Mo2ReSSe5 (Cm), sheet, 2 layers by rVV10 -> calculated band-gap energy 0.00 eV
Cu3SbTe4 (I-42m) by HISS -> calculated band-gap energy 0.00 eV
Fe2PtPdNi2 (P4/mmm), (101) surface, 10.2 Å film by PBEsol+DMFT -> calculated band-gap energy 0.00 eV
In₃LaY₂Ga₃ (Amm2) by DFT (PBEsol) -> calculated band-gap energy 0.00 eV
HgZnS₂ (I4̄2d) by rMS-RPBEl -> calculated band-gap energy 0.84 eV
CaNiSi₂, film, in (112̄0) orientation,, about 8 Å thick (on the ordered crystal's own axes), with Sr for the outermost Ca by HSE03+SOC -> calculated band-gap energy 0.00 eV
Sr3TaN3 (Cmcm) by SCAN0 -> calculated band-gap energy 2.60 eV
Pb₄CdTe₂Se₃ (Cm) by hybrid DFT (HSE06) -> calculated band-gap energy 0.97 eV
Ca₃Mg₂In₂ (Immm), (100)-oriented surface, 9.3 Å film by HSE12s -> calculated band-gap energy 0.00 eV
Y₃NiGa₃Si₂ (P6̄2m) by DFT-LDA -> calculated band-gap energy 0.00 eV
YHfP₂, film, in (112̄0) orientation,, about 8 Å thick (on the ordered crystal's own axes) by TASK -> calculated band-gap energy 0.00 eV
MgZn₂In₂O₆ (Cm) by HSE06@PBE -> calculated band-gap energy 2.20 eV
gamma-LiFeO2 (I41/amd), (001) surface, 6.1 Å film by DFT (r2SCAN) -> calculated band-gap energy 0.00 eV
ScNbCo2Sb2 (Pmn21) by HSEsol -> calculated band-gap energy 1.22 eV
ZrTi₂Fe₃ (P4/mmm), (110)-oriented surface, 8.4 Å film by DFT (PBEsol) -> calculated band-gap energy 0.00 eV
K₂CdGeSe₄, film, in (100) orientation,, about 8 Å thick (on the ordered crystal's own axes), with Te for the outermost Se by DFT (r2SCAN) -> calculated band-gap energy 1.80 eV
InNiGe (F4̄3m), (110)-oriented surface, 4.2 Å film by DFT-LDA -> calculated band-gap energy 0.00 eV
CaCdPH (P63mc), (11-20) surface, 6.3 Å film by DFT (r2SCAN) -> calculated band-gap energy 1.58 eV
Zr₆GeBi₂ (P6̄2m), (101̄0)-oriented surface, 13.2 Å film by hybrid DFT (HSE06) -> calculated band-gap energy 0.00 eV
SnSe (I4/mmm), (110)-oriented surface, 9.1 Å film by hybrid DFT (HSE06) -> calculated band-gap energy 0.64 eV [experiment: bulk SnSe (B29, Pnma): band gap 0.88 eV]
In₆AlGa₃P₁₀ (Pm) by hybrid DFT (HSE06) -> calculated band-gap energy 1.59 eV
CsRbNaYCl₆ (F4̄3m) by DFT (r2SCAN) -> calculated band-gap energy 5.65 eV
Ta2CoAl3 (P63/mmc), (10-10) surface, 4.4 Å film by hybrid DFT (HSE06) -> calculated band-gap energy 0.00 eV
Rb₃ScF₆ (Fm3̄m) by DFT-LDA -> calculated band-gap energy 6.18 eV
HgSnSe (P3m1), (112̄0)-oriented surface, 4.1 Å film by hybrid DFT (HSE06) -> calculated band-gap energy 1.63 eV
Ta₂Fe₃Co, film, in (101̄0) orientation,, about 12 Å thick (on the ordered crystal's own axes), with Mn for the outermost Fe by vdW-DF2 -> calculated band-gap energy 0.00 eV
NaNbRhIn (F-43m) by DFT (PBEsol) -> calculated band-gap energy 0.56 eV
Pb₂SeTe (I4₁/amd), (001)-oriented surface, 9.4 Å film by DFT-LDA -> calculated band-gap energy 0.29 eV [experiment: bulk PbSe0.5Te0.5 (alloy, Fm-3m): band gap 0.3 eV (300 K, optical gap)]
Y2AuSi2 (P4/mbm), (100) surface, 10.2 Å film by v2-sregTM -> calculated band-gap energy 0.00 eV
Na₂HOBr (P2₁/m), (010)-oriented surface, 5.6 Å film by HISS+SOC -> calculated band-gap energy 5.12 eV
TaAu₅ (P6̄2m) by r2SCAN+SOC -> calculated band-gap energy 0.00 eV
BaZnIn4 (Cmcm), (110) surface, 13.5 Å film by HSE12s -> calculated band-gap energy 0.00 eV